Simulation summary

We ran r2SCAN+D3(BJ) on rhombohedral Sr₃Bi₂Se₆ (#166) (ε_[11̄00] = -1.5%, uniaxial) and found that its volume is 29.6 Å³/atom.
We ran DFT-HSE06 on orthorhombic YFe₂Si₂ (#69) and found that its calculated band gap is 0.00 eV.
When rhombohedral LaCu (#166) is calculated with DFT-r2SCAN, the volume is 26.2 Å³/atom.
We ran DFT (LDA) on cubic Rb₂AgAlI₆ (#225) (remark: doubtful: it includes the strain energy of another functional's geometry) and found that its formation energy is -1.13 eV/atom.
When Ag4Pd2GaAl (P-6m2) is calculated with DFT-PBEsol, the bulk modulus is 121 GPa.
When orthorhombic MoAl (#65) is calculated with PET-OMAD-S (machine-learned potential), the bulk modulus is 186 GPa.
We ran r2SCAN+D3(BJ) on monoclinic Ag₂HgSnS₂Se₂ (#5) and found that its formation energy is -0.31 eV/atom.
When orthorhombic ScInTe₃ (#36) is calculated with SOGGA11, the mean electron effective mass is 0.49 m_e.
We ran DFT-PBEsol on tetragonal ZrGeO₄ (#141) and found that its volume is 11.7 Å³/atom. As measured, ZrGeO4 (I41/a) has a volume of 10.41 Å³/atom (diffraction).
We ran DFT (LDA) on SbSeCl (P3m1) and found that its volume is 26.2 Å³/atom.
We ran DFT-HSE06 on ε-TiO ((101̄0) in-plane biaxial strain of -2.4%, no out-of-plane cell relaxation) and found that its lowest optical phonon at the zone centre (negative if imaginary) is 271.8 cm⁻¹.
When Hf2WAl3 (R-3m) (-1.5% uniaxial strain along [0001]) is calculated with AM05, the density of states within about 0.2 eV of the Fermi level is 0.653 states/eV per atom, the energy relative to the unstrained cell is 2.971 meV/atom and the uniaxial stress, positive in tension is -3.709 GPa.